{"compound": "BaMg₂P₂", "space_group": "P3̄m1, no. 164", "system": "biaxially strained by +1.5% in the (0001) plane", "method": "optB88-vdW", "cell volume per atom [Å³/atom]": 25.7}
{"compound": "Li₄BN₂Cl", "space_group": "P4/mmm, no. 123", "method": "PBE", "cell volume per atom [Å³/atom]": 18.9}
{"compound": "β-GaAlO3", "space_group": "C2/m", "method": "MACE-MPA-0 (machine-learned potential)", "cell volume per atom [Å³/atom]": 10.2}
{"compound": "ZrGeO4", "space_group": "Pmn21", "method": "CHGNet 0.3.0 (machine-learned potential)", "cell volume per atom [Å³/atom]": 11.5, "lab value": "ZrGeO4 (I41/a): volume = 10.41 Å³/atom (diffraction)"}
{"compound": "Ag5NiSn2", "space_group": "Pm", "method": "SevenNet-0 (machine-learned potential)", "cell volume per atom [Å³/atom]": 18.4}
{"compound": "ZrTi₃O₈", "space_group": "Cm, no. 8", "method": "SevenNet-0+D3(BJ) (machine-learned potential)", "cell volume per atom [Å³/atom]": 12.4}
{"compound": "WTiO₄", "space_group": "Cmmm, no. 65", "method": "PBEsol", "cell volume per atom [Å³/atom]": 10.7}
{"compound": "phenacite-type Ge₃N₄", "system": "uniaxially strained by -2.25% along [11̄00]", "method": "PBEsol", "cell volume per atom [Å³/atom]": 12.2}
{"compound": "6H-SiC", "space_group": "P63mc", "method": "Vashishta (force field)", "cell volume per atom [Å³/atom]": 10.3, "lab value": "volume = 10.36 Å³/atom (6-layer polytype, diffraction)"}
{"compound": "SrSnNb₂O₆", "space_group": "P4/mmm, no. 123", "method": "vdW-DF-C09", "cell volume per atom [Å³/atom]": 13.1}
{"compound": "LaPt₃Ga₂", "space_group": "P6/mmm, no. 191", "system": "biaxially strained by +1% in the (0001) plane", "method": "MACE-MPA-0 (machine-learned potential)", "cell volume per atom [Å³/atom]": 18.8}
{"compound": "TaSiGe2", "space_group": "P3m1", "method": "PET-OMat-S (machine-learned potential)", "cell volume per atom [Å³/atom]": 22.8}
{"compound": "In₂SeS", "space_group": "P6₃mc, no. 186", "method": "PBE+D3(BJ)", "cell volume per atom [Å³/atom]": 27.9}
{"compound": "Zr₅C₂P₃", "space_group": "R3̄m, no. 166", "method": "MACE-MPA-0 (machine-learned potential)", "cell volume per atom [Å³/atom]": 16.0}
{"compound": "cubic perovskite CsMnF₃", "method": "PBE", "remark": "not the ground state", "cell volume per atom [Å³/atom]": 16.9}
{"compound": "AgH₄GaO₄", "space_group": "P2/m, no. 10", "system": "at 3 gigapascals", "method": "PET-MAD-S 1.6+D3(BJ) (machine-learned potential)", "cell volume per atom [Å³/atom]": 8.4}
{"compound": "Ti₂SiO₆", "space_group": "C2, no. 5", "system": "uniaxially strained by -2% along [001]", "method": "rigid-ion Morse (force field)", "cell volume per atom [Å³/atom]": 16.2}
{"compound": "wurtzite CdSe", "space_group": "P63mc", "system": "-0.5% uniaxial strain along [0001]", "method": "PBE", "cell volume per atom [Å³/atom]": 29.8, "lab value": "unstrained CdSe (P63mc): volume = 28.05 Å³/atom (diffraction)"}
{"compound": "ZnY₆Ag", "space_group": "P6̄m2, no. 187", "method": "r2SCAN", "cell volume per atom [Å³/atom]": 27.3}
{"compound": "SrPd₅", "space_group": "P6/mmm, no. 191", "method": "PET-OMAD-S (machine-learned potential)", "cell volume per atom [Å³/atom]": 18.1, "lab value": "volume = 18.37 Å³/atom (diffraction)"}
{"compound": "β-P₄S₅", "system": "at 1 gigapascals", "method": "rev-vdW-DF2", "cell volume per atom [Å³/atom]": 21.3, "lab value": "P4S5 (P21/m) at ambient pressure: volume = 23.20 Å³/atom (diffraction)"}
{"compound": "WMoCuAl₅", "space_group": "P4/mmm, no. 123", "system": "biaxially strained by -0.8% in the (001) plane", "method": "SevenNet-0 (machine-learned potential)", "cell volume per atom [Å³/atom]": 14.7}
{"compound": "high quartz (SiO₂)", "method": "PBEsol", "cell volume per atom [Å³/atom]": 13.8, "lab value": "volume = 13.23 Å³/atom (diffraction)"}
{"compound": "HfTaC₂", "space_group": "P4/mmm, no. 123", "method": "LAK", "cell volume per atom [Å³/atom]": 11.9}